First-principles data

[r2SCAN meta-GGA] Mn5CuGe2 (Amm2, No. 38), -1% axial strain in the [010] direction: cell parameter a = 4.435 Å, lattice parameter b = 5.306 Å, lattice parameter c = 9.439 Å, volumetric mass density = 7.229 g cm⁻³, average nearest-neighbor distance = 2.645 Å, shortest center-to-vertex distance in the Ge coordination polyhedron = 2.653 Å
[BEEF-vdW] RuCu2Al3 (P-3m1, No. 164): B0 = 142 GPa
[DFT (PBEsol)] Cd3Al2P4 (C2/c, No. 15): CBM effective mass = 0.33 m_0
[M06-SX] A15 Ta3Sn, at a pressure of 8 GPa: calculated energy band gap = 0.00 eV [expt.: Ta3Sn (A15, Pm-3n) at ambient pressure: band gap = 0 eV (a metal, no gap)]
[HSE06 hybrid DFT] NbW6Al (R-3m): electronic DOS in a window of about ±0.2 eV centered on the Fermi energy = 0.453 states/eV per atom, GH = 118.4 GPa, Hill-averaged Young's modulus = 311.3 GPa, c11 = 460.9 GPa, c12 = 214.2 GPa, c13 = 171.1 GPa
[DFT (PBEsol)] InAl3P3Sb (Pmm2) (remark: doubtful): CBM effective mass = 0.30 m_0
[rev-vdW-DF2] PbBi2S4 (R-3m, No. 166), (0001) in-plane biaxial strain of -3%: atomic volume = 25.4 Å³/atom [expt.: unstrained PbBi2S4 (Pnma): volume = 24.86 Å³/atom (diffraction)]
[mTASK] Cr3Sn (Pm-3n, No. 223): electronic DOS in a window of about ±0.2 eV centered on the Fermi energy = 0.854 states/eV per atom
[r2SCAN meta-GGA] Rb2CrCl2Br2 (I4/mmm), spins alternating (110) planes (remark: doubtful: it includes the strain energy of another functional's geometry): E − E(FM start) = 208.5 meV per Cr atom
[r2SCAN meta-GGA] γ-tellurium(IV) oxide, strained +2.25% in shear between [010] and [100]: CBM effective mass = 0.66 m_0
[DFT (PBEsol)] ZrTe3Se (Ama2): electronic DOS in a window of about ±0.2 eV centered on the Fermi energy = 0.302 states/eV per atom, GH = 25.04 GPa, Hill-averaged Young's modulus = 58.85 GPa, polycrystalline Poisson's ratio ν (Hill average) = 0.175, longitudinal wave velocity of the polycrystalline aggregate = 3.140 km/s, aggregate shear-wave velocity VS = 1.971 km/s
[rev-vdW-DF2] Ti3Se4Te2 (P3m1, No. 156), at a pressure of 3 GPa: electronic DOS in a window of about ±0.2 eV centered on the Fermi energy = 0.663 states/eV per atom
[rev-vdW-DF2] HgB2C8N8 (P-3m1, No. 164): GH = 5.46 GPa, Hill-averaged Young's modulus = 14.81 GPa, c11 = 28.24 GPa, c12 = 16.89 GPa, c13 = 8.86 GPa
[HSE06 hybrid DFT] ordered PbTe0.75Se0.25 (Pm-3m, No. 221): atomic volume = 33.4 Å³/atom
[r2SCAN meta-GGA] Ce2Ir3PdSi4 (P-4m2, No. 115) (remark: doubtful): atomic volume = 17.3 Å³/atom
[r2SCAN meta-GGA] Mn23Si6 (Fm-3m), at 1.5 GPa (remark: doubtful): atomic volume = 14.2 Å³/atom
[r2SCAN meta-GGA] ordered CdSn0.5Si0.5AsSb (P1, No. 1) (remark: doubtful: the gap is so narrow that the bands may be inverted): orientationally averaged effective hole mass (harmonic average) = 0.059 m_0
[BEEF-vdW] TiAlCu3 (R3m, No. 160), ordered, space group R3m, 50% unlike pairs: electronic DOS in a window of about ±0.4 eV centered on the Fermi energy = 0.485 states/eV per atom
[DFT (PBEsol)] TiV4Pt3 (Cmmm, No. 65): calculated energy band gap = 0.00 eV
[PET-MAD-S 1.6 (machine-learned potential)] titanium aluminium carbide 312 MAX phase, (11-20) in-plane biaxial strain of -2%: atomic volume = 12.4 Å³/atom
[RPA@PBEsol] Ir2CuAl (P4/mmm, No. 123) (remark: doubtful: it includes the strain energy of another functional's geometry): formation energy from the elements = -0.35 eV/atom
[rev-vdW-DF2] Pt2MoS4Se2 (P-6m2): electronic DOS in a window of about ±0.2 eV centered on the Fermi energy = 0.472 states/eV per atom
[DFT (PBEsol)] Co7Ir (P4/mmm, No. 123): cell parameter a = 4.084 Å, lattice parameter c = 5.347 Å, volumetric mass density = 11.26 g cm⁻³, average nearest-neighbor distance = 2.418 Å
[LAK] dicobalt trioxide (Co2O3) (Ia-3, No. 206), keeping the Mn2O3 lattice: electronic DOS in a window of about ±0.4 eV centered on the Fermi energy = 0.468 states/eV per atom, spin polarization P close to the Fermi level = -21.98 %, maximum site-projected spin moment = 2.912 μ_B
[DFT-LDA] Ni6Se (R-3m) (remark: doubtful: it includes the strain energy of another functional's geometry): formation energy from the elements = 0.12 eV/atom
[r2SCAN meta-GGA] U2Cu4Bi5 (I4/mmm, No. 139) (remark: not the ground state): atomic volume = 23.5 Å³/atom
[r2SCAN meta-GGA] Pd2MnGa (Fm-3m, No. 225): electronic DOS in a window of about ±0.2 eV centered on the Fermi energy = 0.429 states/eV per atom, mean Fermi speed = 7.731 10⁵ m/s, spin polarization P close to the Fermi level = -18.36 %, maximum site-projected spin moment = 4.100 μ_B
[rMS-RPBEl] Nb6IrCo (I4/mmm, No. 139): calculated energy band gap = 0.00 eV
[HSE06 hybrid DFT] Ba4BiO6 (R-3c, No. 167): atomic volume = 19.0 Å³/atom
[r2SCAN meta-GGA] In2GaB2N5 (R3m, No. 160): orientationally averaged effective hole mass (harmonic average) = 0.454 m_0
[TASK] ordered Zn0.5Cd0.5S0.75Se0.25 (Pmm2, No. 25): CBM effective mass = 0.20 m_0
[r2SCAN meta-GGA] MgAs2 (Cmce, No. 64), keeping the MgP2 lattice: calculated energy band gap = 0.47 eV